Computed values

- Ir2Mo5Ti [P-4m2]: DFT (r2SCAN) lattice parameter along the a axis 4.986 angstrom, unit cell dimension c 4.946 angstrom, D_calc 12.32 g/cc, mean nearest-neighbour (NN) spacing 2.538 angstrom
- BaNb2O6 [Pmma]: DFT (r2SCAN) lattice parameter along the a axis 10.51 angstrom, cell length b 3.923 angstrom, unit cell dimension c 6.160 angstrom, D_calc 5.483 g/cc, mean nearest-neighbour (NN) spacing 2.053 angstrom, shortest center-to-vertex distance in the Ba coordination polyhedron 2.796 angstrom [measured: BaNb2O6 (orthorhombic): density 5.44 g/cm³ (298 K)]
- zircon-type LuVO4 [I41/amd], -1% uniaxial strain along [110]: DFT (r2SCAN) lattice parameter along the a axis 7.025 angstrom, unit cell dimension c 6.235 angstrom, D_calc 6.260 g/cc, mean nearest-neighbour (NN) spacing 1.800 angstrom, shortest center-to-vertex distance in the V coordination polyhedron 1.710 angstrom, longest V–neighbour distance in the first coordination sphere 1.710 angstrom [measured: unstrained LuVO4 (I41/amd): a = 7.023, c = 6.231 Å (298 K, diffraction); unstrained LuVO4 (zircon type, I41/amd): density 6.23 g/cm³]
- TaFeTe2 [P3m1], spins 120° spiral: rVV10 lattice parameter along the a axis 4.103 angstrom, unit cell dimension c 6.823 angstrom, D_calc 8.212 g/cc, mean nearest-neighbour (NN) spacing 2.571 angstrom
- MoS6TaW [Cm], biaxially strained by +2% in the (001) plane: r2SCAN+D3(BJ) lattice parameter along the a axis 12.48 angstrom, cell length b 3.295 angstrom, unit cell dimension c 9.611 angstrom, D_calc 6.388 g/cc, mean nearest-neighbour (NN) spacing 2.414 angstrom, shortest center-to-vertex distance in the Ta coordination polyhedron 2.449 angstrom
- Ga3AlP2SbAs [P1], at 2 GPa: hybrid DFT (HSE06) lattice parameter along the a axis 7.641 angstrom, cell length b 7.652 angstrom, unit cell dimension c 7.953 angstrom, D_calc 4.595 g/cc, mean nearest-neighbour (NN) spacing 2.390 angstrom, shortest center-to-vertex distance in the P coordination polyhedron 2.338 angstrom
- Br3Pu, 2D slab: DFT-PBEsol lattice parameter along the a axis 3.953 angstrom, cell length b 8.972 angstrom, mean nearest-neighbour (NN) spacing 2.901 angstrom, geometric thickness (center to center of the outermost atoms) 4.403 angstrom
- BBaBiS4 [C2/m]: DFT (r2SCAN) lattice parameter along the a axis 15.14 angstrom, cell length b 6.267 angstrom, unit cell dimension c 7.671 angstrom, D_calc 4.517 g/cc, mean nearest-neighbour (NN) spacing 2.207 angstrom, angle β between the conventional lattice vectors a and c 101.3 ° [measured: a = 14.989, b = 6.246, c = 7.559 Å (single crystal, 293 K, single-crystal diffraction, on the paper's own axes)]
- CdCl6RbSb [P312], biaxially strained by -1.2% in the (0001) plane: hybrid DFT (HSE06) lattice parameter along the a axis 6.851 angstrom, unit cell dimension c 7.394 angstrom, D_calc 2.941 g/cc, mean nearest-neighbour (NN) spacing 2.724 angstrom, shortest center-to-vertex distance in the Cl coordination polyhedron 2.646 angstrom, longest Cl–neighbour distance in the first coordination sphere 2.656 angstrom
- MoAs2 [Cmc21], -1% biaxial strain in the (001) plane: DFT (r2SCAN) lattice parameter along the a axis 3.243 angstrom, cell length b 11.65 angstrom, unit cell dimension c 5.361 angstrom, D_calc 8.059 g/cc, mean nearest-neighbour (NN) spacing 2.458 angstrom, shortest center-to-vertex distance in the As coordination polyhedron 2.401 angstrom
- Al3As7Ga4 [R3], at 2 GPa: hybrid DFT (HSE06) lattice parameter along the a axis 10.53 angstrom, unit cell dimension c 9.749 angstrom, D_calc 4.706 g/cc, mean nearest-neighbour (NN) spacing 2.436 angstrom, shortest center-to-vertex distance in the Al coordination polyhedron 2.435 angstrom, longest Al–neighbour distance in the first coordination sphere 2.436 angstrom
- N2Sc3Y [P6_3/mmc], biaxially strained by -1.2% in the (0001) plane: DFT (r2SCAN) lattice parameter along the a axis 3.206 angstrom, unit cell dimension c 22.35 angstrom, D_calc 4.202 g/cc, mean nearest-neighbour (NN) spacing 2.378 angstrom, shortest center-to-vertex distance in the N coordination polyhedron 2.195 angstrom, longest N–neighbour distance in the first coordination sphere 2.284 angstrom
- Al3BN4 [P-6m2]: DFT (r2SCAN) lattice parameter along the a axis 3.166 angstrom, D_calc 3.416 g/cc, mean nearest-neighbour (NN) spacing 1.828 angstrom
- Nb16CuPt [Cmmm], +2.4% biaxial strain in the (010) plane: DFT (r2SCAN) lattice parameter along the a axis 10.17 angstrom, cell length b 13.40 angstrom, unit cell dimension c 4.708 angstrom, D_calc 9.034 g/cc, mean nearest-neighbour (NN) spacing 2.770 angstrom, shortest center-to-vertex distance in the Pt coordination polyhedron 2.801 angstrom
- L12 Ir3Sc [Pm-3m], at 2 GPa: DFT (r2SCAN) lattice parameter along the a axis 3.909 angstrom, D_calc 17.29 g/cc, mean nearest-neighbour (NN) spacing 2.764 angstrom, average distance from the Sc site to its 12 nearest neighbors 2.764 angstrom
- CoIr2Mo [Cmcm]: DFT-PBEsol lattice parameter along the a axis 5.380 angstrom, cell length b 9.266 angstrom, unit cell dimension c 4.260 angstrom, D_calc 16.86 g/cc, mean nearest-neighbour (NN) spacing 2.609 angstrom
- C4MoTi2Zr2 [Cm], biaxially strained by -4.5% in the (001) plane: DFT (r2SCAN) lattice parameter along the a axis 9.478 angstrom, cell length b 4.379 angstrom, unit cell dimension c 6.920 angstrom, D_calc 6.641 g/cc, mean nearest-neighbour (NN) spacing 2.102 angstrom, shortest center-to-vertex distance in the C coordination polyhedron 2.056 angstrom
- FeGaAl [I4mm]: DFT-PBEsol lattice parameter along the a axis 3.025 angstrom, D_calc 6.651 g/cc, mean nearest-neighbour (NN) spacing 2.500 angstrom
- BaCd2Cs2S4 [C2/m]: hybrid DFT (HSE06) lattice parameter along the a axis 17.00 angstrom, cell length b 4.399 angstrom, unit cell dimension c 8.433 angstrom, D_calc 4.258 g/cc, mean nearest-neighbour (NN) spacing 2.837 angstrom, angle β between the conventional lattice vectors a and c 110.7 °
- Ba6MgAg [I4/mmm]: DFT (r2SCAN) lattice parameter along the a axis 6.075 angstrom, unit cell dimension c 22.45 angstrom, D_calc 3.833 g/cc, mean nearest-neighbour (NN) spacing 3.802 angstrom
- NiMnSb2O8 [Cmmm]: DFT (r2SCAN) lattice parameter along the a axis 6.367 angstrom, cell length b 6.524 angstrom, unit cell dimension c 6.154 angstrom, D_calc 6.302 g/cc, mean nearest-neighbour (NN) spacing 1.939 angstrom
- WCo4Rh4 [Cm], +1% biaxial strain in the (100) plane: DFT-PBEsol lattice parameter along the a axis 11.10 angstrom, cell length b 3.668 angstrom, unit cell dimension c 7.884 angstrom, D_calc 12.22 g/cc, mean nearest-neighbour (NN) spacing 2.563 angstrom, shortest center-to-vertex distance in the Rh coordination polyhedron 2.551 angstrom
- HfZrNi2Si4 [P4mm], at 4 GPa: DFT (r2SCAN) lattice parameter along the a axis 3.648 angstrom, unit cell dimension c 8.769 angstrom, D_calc 7.107 g/cc, mean nearest-neighbour (NN) spacing 2.468 angstrom, shortest center-to-vertex distance in the Zr coordination polyhedron 2.752 angstrom, longest Zr–neighbour distance in the first coordination sphere 2.953 angstrom
- C10H6B2F4N4 [C2/m]: r2SCAN+D3(BJ) lattice parameter along the a axis 10.83 angstrom, cell length b 9.450 angstrom, unit cell dimension c 5.362 angstrom, D_calc 1.735 g/cc, mean nearest-neighbour (NN) spacing 1.219 angstrom, angle β between the conventional lattice vectors a and c 102.5 ° [measured: a = 10.974, b = 9.604, c = 5.526 Å (295 K, X-ray diffraction, on the paper's own axes)]
- ordered InP0.8As0.2 [R-3m]: DFT (r2SCAN) lattice parameter along the a axis 3.906 angstrom, unit cell dimension c 48.09 angstrom, D_calc 6.059 g/cc, mean nearest-neighbour (NN) spacing 2.745 angstrom
- Ti5VAg8 [Cmmm], +2.4% biaxial strain in the (001) plane: DFT-PBEsol (remark: not the ground state) lattice parameter along the a axis 4.744 angstrom, cell length b 21.78 angstrom, unit cell dimension c 4.563 angstrom, D_calc 8.126 g/cc, mean nearest-neighbour (NN) spacing 2.747 angstrom, shortest center-to-vertex distance in the Ti coordination polyhedron 2.731 angstrom
- In7GaSe5S3 [P3m1], at 4.5 GPa: HSE06+D3 lattice parameter along the a axis 3.819 angstrom, unit cell dimension c 31.60 angstrom, D_calc 5.677 g/cc, mean nearest-neighbour (NN) spacing 2.531 angstrom, shortest center-to-vertex distance in the Se coordination polyhedron 2.576 angstrom, longest Se–neighbour distance in the first coordination sphere 2.579 angstrom
- Ti2CdBr4 [C2/m]: DFT-PBEsol (remark: doubtful) lattice parameter along the a axis 18.89 angstrom
- BiIn [P4/nmm], -2% strain applied along the [110] axis: DFT (r2SCAN) lattice parameter along the a axis 4.825 angstrom, unit cell dimension c 5.418 angstrom, D_calc 8.525 g/cc, mean nearest-neighbour (NN) spacing 3.081 angstrom, shortest center-to-vertex distance in the Bi coordination polyhedron 3.081 angstrom, longest Bi–neighbour distance in the first coordination sphere 3.081 angstrom [measured: unstrained BiIn (P4/nmm): a = 5.01, c = 4.782 Å (300 K, quoted from Kubiak and Janczak)]
- ordered AuAlSe0.5S1.5 [C2]: DFT-PBEsol (remark: doubtful) lattice parameter along the a axis 11.63 angstrom, average distance from the Au site to its 4 nearest neighbors 2.611 angstrom
- CaCl6NaSb [P312]: DFT-PBEsol lattice parameter along the a axis 6.871 angstrom, unit cell dimension c 6.080 angstrom, D_calc 2.655 g/cc, mean nearest-neighbour (NN) spacing 2.683 angstrom
- Nb3Mo13 [Amm2], at 10 GPa: DFT (r2SCAN) lattice parameter along the a axis 8.864 angstrom, cell length b 6.284 angstrom, unit cell dimension c 8.874 angstrom, D_calc 10.25 g/cc, mean nearest-neighbour (NN) spacing 2.703 angstrom, shortest center-to-vertex distance in the Mo coordination polyhedron 2.694 angstrom